C5H7N9 (Pc): calculated and measured properties

### Volume
| source | value | notes |
|---|---|---|
| r2SCAN+rVV10 | 9.91 Å³/atom | calculated |
| experiment | 10.54 Å³/atom | 200 K, diffraction |